Simulation summary

Within DFT-PBEsol, BaCaSb4 (Pm) (-0.8% biaxial strain in the (001) plane) is found to have a density of states within about 0.2 eV of the Fermi energy of 0.261 states/eV per atom, a strain energy per atom of 0.709 meV/atom and an avg. in-plane stress (+ = tension) of -0.531 GPa. Within r2SCAN+rVV10, LaZn (Pm-3m, no. 221) is found to have a ΔE$_f$ of -0.33 eV/atom. Experiment gives it a formation enthalpy of -59.99 kJ/mol (powder, 298 K, solution calorimetry in liquid tin). rutile tin(IV) oxide (P4$_2$/mnm, no. 136) was studied in PET-OMat-S (machine-learned potential), where its lowest zone-centre optic mode frequency (negative when imaginary) equals -60.22 cm^-1. cubic tungstia (biaxial ε$_∥$ = -1%, (110) plane) was studied in DFT-PBE, where its lowest zone-centre optic mode frequency (negative when imaginary) equals -291.7 cm^-1.